crystal, space group, case, functional, remark, result, lab value
ScAlO3 perovskite, -, "Ge_Al defect, 12.5% Ge doping", PBEsol, -, computed widest gap in the density of states around EF 3.791 eV; computed gap between the highest occupied and lowest unoccupied levels 0.099 eV, -
Al3GaSe2S2, Cm, -, rev-vdW-DF2, -, formation energy -0.77 eV atom⁻¹, -
Sc2Cu2In, P4/mbm, "(101) surface, 12.3 Å film", PBEsol, -, electronic density of states near the Fermi level (within about 0.2 eV) 0.818 states/eV per atom, -
cubic RbH (rubidium hydride), #221, -, r2SCAN, -, computed widest gap in the density of states around EF 2.937 eV; computed gap between the highest occupied and lowest unoccupied levels 2.937 eV, "RbH (Fm-3m): optical gap = 4.91 eV (at an unstated temperature, by optical transmission)"
tetragonal La4Co3PdGe4N4, #121, -, PET-OMat-S (machine-learned potential), -, bulk modulus B 124 GPa, -
Al2BP2As, I-4m2, -, HSE06, -, computed Eg^dir 1.632 eV; direction-averaged hole mass mh (harmonic mean) 0.300 m_0, -
monoclinic Ge5S2SeTe2, #8, -, HSE06, -, computed gap between the highest occupied and lowest unoccupied levels 0.072 eV, -
ZrCoNiSn, F-43m, "(110) surface, 6.6 Å film", HSE06, doubtful: it includes the strain energy of another functional's geometry, E_surf 1.56 J m⁻², -
Y5Cu4Ga, P4/mmm, -, PBEsol, without LO-TO splitting, highest-frequency Γ mode without LO–TO splitting 172 cm-1, -
tetragonal Ca2Ag intermetallic, #139, "(100)-oriented surface, t_film = 3.7 Å", r2SCAN, -, work function 3.27 eV, -
RbKMgCl4, I4mm, "Bi substituting for Mg, 1 in 5", r2SCAN, -, total spin magnetic moment of the cell 1 μB; maximum atom-resolved spin moment 0.368 μB, -
triclinic Ba4Si2Te5S3, #1, -, PBEsol, doubtful, direction-averaged hole mass mh (harmonic mean) 1.112 m_0, -
Zr4GaSi, I422, "neutral Si vacancy, 24-atom cell", r2SCAN, -, electronic density of states near the Fermi level (within about 0.4 eV) 0.798 states/eV per atom, -
tetragonal Ba3Au4Al4 intermetallic, #121, "neutral V_Al defect, relative to the pure elements, supercell of 33 atoms", HSE06, doubtful: it includes the strain energy of another functional's geometry, ΔEf 0.58 eV, -
rhombohedral YAlCO, #166, "(11-20)-oriented surface, t_film = 5.2 Å", PBEsol, -, electron affinity χ 3.03 eV, -
MnFePd3Ni3, P4mm, "Zn substituting for Mn, 1 in 4", PBEsol, -, electronic density of states near the Fermi level (within about 0.4 eV) 0.772 states/eV per atom; near-EF spin polarization -29.88 %; total spin magnetic moment of the cell 33.48 μB; maximum atom-resolved spin moment 3.676 μB, -
Cd4HgSeTe4, I-4, "In substituting for Cd, 25% In", r2SCAN, -, length of lattice vector a 10.33 angstrom; cell length c 6.577 angstrom; average of the 4 shortest interatomic distances from the doping site 2.889 angstrom; relative change in volume per atom 3.442 %, -
SrPdRhGe2, I-4m2, -, r2SCAN, -, length of lattice vector a 4.266 angstrom; cell length c 10.67 angstrom, -
tetragonal BaAl2Sn2 intermetallic, #139, "neutral V_Ba defect, relative to the pure elements, supercell of 25 atoms", PBEsol, -, ΔEf 2.80 eV, -
tetragonal MgBeZn2O4 (magnesium beryllium zinc oxide), #121, "(100)-oriented surface, t_film = 11.0 Å", r2SCAN, -, ionisation energy 6.39 eV, -
tetragonal Ag3Cu intermetallic, #123, -, WC, -, electronic density of states near the Fermi level (within about 0.2 eV) 0.271 states/eV per atom; Fermi-surface average of vF 10.34 10⁵ m/s, -
tetragonal IrNiCu2 intermetallic, #99, -, LDA, -, electronic density of states near the Fermi level (within about 0.2 eV) 1.031 states/eV per atom; Fermi-surface average of vF 2.820 10⁵ m/s, -
monoclinic CsZnInP2 (cesium zinc indium phosphide), #12, "(110)-oriented surface, t_film = 11.9 Å", r²SCAN+D3(BJ)-ATM, -, E_surf 0.60 J m⁻², -
monoclinic Nb2CoSi2 (niobium cobalt silicide), #12, "(100)-oriented surface, t_film = 8.4 Å", PET-OMat-S (machine-learned potential), -, E_surf 2.42 J m⁻², -
orthorhombic Sr2Pt3ZnGe4 (strontium platinum zinc germanide), #21, "Sn_Ge defect (site 3 of 3), site fraction 1/12", HSE06, doubtful: it includes the strain energy of another functional's geometry, substitution energy E_sub -0.17 eV, -
hexagonal CrNi3 intermetallic, #194, -, HSE06, -, electronic density of states near the Fermi level (within about 0.4 eV) 0.406 states/eV per atom; near-EF spin polarization -17.74 %; maximum atom-resolved spin moment 3.600 μB, -
tetragonal TaFeGa5 intermetallic, #123, -, AM05, -, computed electronic band gap 0.00 eV, -
stibnite Sb2S3, -, "Ni_Sb defect (5-fold site), site fraction 1/16", HSE06, doubtful, computed widest gap in the density of states around EF 0.770 eV, "undoped Sb2S3 (orthorhombic, Pnma): band gap = 1.7 eV (300 K)"
Sc8ZnCuSe2S4, C2/m, -, r2SCAN, -, formation energy -1.55 eV atom⁻¹, -
hexagonal Y6Ga2Al intermetallic, #189, "neutral V_Y defect (11-fold site), relative to the pure elements, supercell of 27 atoms", PET-OMat-S (machine-learned potential), -, ΔEf 1.94 eV, -
monoclinic SrTiO3 (strontium titanium oxide), #11, -, HSE06, -, shortest interatomic distance 1.744 angstrom, -
monoclinic BaMg2Sb2 (barium magnesium antimonide), #15, "As_Sb defect, site fraction 1/16", r2SCAN, doubtful: it includes the strain energy of another functional's geometry, substitution energy E_sub -0.46 eV, -